Simulation summary

Crystal & Space group & System & Method & Remark & Result & measured \\
\hline
Bi$_2$O$_3$ & Fd-3m & - & SevenNet-l3i5+D3(BJ) (machine-learned potential) & - & volume 17.4 Å³ per atom & Bi2O3 (P-421c): volume 16.88 Å³/atom (diffraction) \\
GaB5N6 & P-62m & -0.8% biaxial strain in the (11-20) plane & GFN1-xTB (tight binding) & doubtful: it relaxed to a cell whose proportions differ from the given one's by over 8% & hole mass (harmonic mean over directions) 1.254 m_e; energy relative to the unstrained cell 1.170 meV/atom; mean in-plane stress, positive in tension -2.235 GPa & - \\
Cu$_2$AgPd & P4/mmm & under biaxial strain of +1.5% in the (001) plane & DFT (PBEsol) & - & density of states within about 0.2 eV of the Fermi level 0.271 states/eV per atom; mean Fermi velocity 8.545 10⁵ m/s; energy relative to the unstrained cell 1.502 meV/atom; mean in-plane stress, positive in tension 1.135 GPa & - \\
HfNb3O8 & C222 & - & PET-OMat-S (machine-learned potential) & - & volume 13.0 Å³ per atom & - \\